DFT results

1. Cr2O3 in R-3c: DFT (PBE) high-frequency dielectric constant ε$_{∞}$ 9.88 [lab value: electronic permittivity = 6.5 (square of refractive index)]
2. K2NiF4-type Ba$_{2}$ZrS$_{4}$, cell and ions relaxed in r2SCAN+rVV10: LAK computed minimum direct band gap 1.30 eV
3. HoAu$_{3}$ in #59: r²SCANh cell parameter a 4.978 Å, b-axis length 6.175 Å, c-axis lattice parameter 5.058 Å [lab value: a = 4.966, b = 6.06, c = 5.086 Å (diffraction, on the paper's own axes)]
4. ilmenite-type magnesium metatitanate: revPBE+D3 low-frequency dielectric constant 19 [lab value: static permittivity = 17 (ceramic, at 1 MHz)]
5. CsMnBr$_{3}$ (cesium manganese tribromide) in #194: LAK incompressibility 19 GPa
6. Ti$_{2}$InC MAX phase: PBE0 incompressibility 145 GPa [lab value: bulk modulus = 148 GPa (211 MAX phase, hexagonal, powder, 300 K, high-pressure synchrotron XRD in DAC)]
7. monoclinic lithium carbonate: DFT (PBE) low-frequency dielectric constant 6 [lab value: static permittivity = 4.9 (291 K, at 0.2 MHz)]
8. Bi3(TeO6)(BO3) in P63, on the r2SCAN structure: r²SCAN with independent particles and HSE06's gap, where absorption reaches 1 per μm (remark: by direct transitions alone, 0.14 eV above the indirect gap) computed optical gap E$_{opt}$ 4.16 eV
9. YB$_{6}$ (yttrium hexaboride) in #221: BLYP E$_{form}$ -0.4 eV per atom
10. orthorhombic potassium chlorate(VII): PBE+D3 cell parameter a 8.866 Å, b-axis length 5.698 Å, c-axis lattice parameter 7.296 Å [lab value: a = 8.768, b = 5.624, c = 7.204 Å (120 K, diffraction, on the paper's own axes)]
11. LaAu in #62: RPBE V/N 29 Å³/atom
12. GdPt in #62: DFT (PBE) spin moment at the Gd site 6.96 Bohr magnetons
13. H-form phosphorus(V) oxide: vdW-DF2 E$_{form}$ -1.9 eV per atom [lab value: formation enthalpy = -713.2 kcal/mol (hexagonal (H form), 298 K)]
14. CoF$_{2}$ (cobalt difluoride) in #136: RPBE spin moment at the Co site 2.56 Bohr magnetons [lab value: ordered moment = 2.57 μB (for Co, at a low temperature)]
15. ferroelectric sodium nitrite: DFT (LDA) maximum phonon frequency at Γ with the non-analytical term correction 1405 1/cm
16. cubic Laves phase TaCo$_{2}$: vdW-DF3-opt2 magnetic moment 0.2 μ_B/atom
17. siderite (FeCO3) in R-3c: PBEsol, Reuss's bound at 300 K, on the crystal relaxed again in that incompressibility 110 GPa [lab value: bulk modulus = 123.7 GPa (siderite, isotropic polycrystal average)]
18. Heusler LiPd2Ge in Fm-3m: DFT (LDA) E$_{form}$ -0.7 eV per atom
19. ZnSb2O6 in P42/mnm: SCAN V/N 11 Å³/atom [lab value: volume = 11.19 Å³/atom (diffraction)]
20. BaMn2P2 in I4/mmm: optB86b-vdW orientation-averaged shear modulus G 50.5 GPa, aggregate Young's modulus 128 GPa, polycrystalline Poisson's ratio ν 0.269, elastic stiffness c11 151 GPa, elastic stiffness c12 75.2 GPa, elastic stiffness c13 66.5 GPa
21. body-centered orthorhombic beryllium hydride: BEEF-vdW E$_{form}$ 0.0 eV per atom [lab value: BeH2 (phase not stated): formation enthalpy = -4.6 kcal/mol, or -0.0665 eV/atom (298.15 K)]
22. Zn4Si2O7(OH)2·H2O in Imm2: SCAN E$_{form}$ -1.9 eV per atom [lab value: formation enthalpy = -3865 kJ/mol for Zn4Si2H4O10, or -2.003 eV/atom (298.15 K, melt solution calorimetry)]
23. B20 CoSi in P213: optB86b-vdW magnetic moment 0.0 μ_B/atom
24. LuNi2B2C in I4/mmm: BLYP longitudinal sound speed c$_{l}$ 5.65 km/s, transverse sound velocity v$_{t}$ 2.88 km/s, Debye temperature 427 K [lab value: Debye temperature = 360 K (calorimetric, specific heat)]